Computed values

[revTPSS] Al₂C₂TaZr₃ (P3m1, #156): density of states N(E) averaged over approximately EF ± 0.4 eV = 0.368 states/eV per atom
[rSCAN] pseudocubic cadmium indium selenide, Ga on the Cd site (Ga_Cd), 1 of 4 replaced: computed largest eigenvalue gap in the neighborhood of the Fermi level = 1.243 eV, computed energy gap between occupied and unoccupied states = 0.000 eV [observed: undoped CdIn2Se4 (P-42m): band gap 1.55 eV (photocurrent spectral response in a photoelectrochemical cell)]
[PBEsol] CdZnS2 (R3m), (11-20) surface, 3.9 Å film: computed energy band gap = 2.40 eV
[PBEsol] hcp nickel (0001) surface, 6.1 Å thin film (remark: doubtful: it includes the strain energy of another functional's geometry): surface energy γ = 2.24 J/m^2 [observed: Ni (Fm-3m): mean surface energy 2.28 J/m²]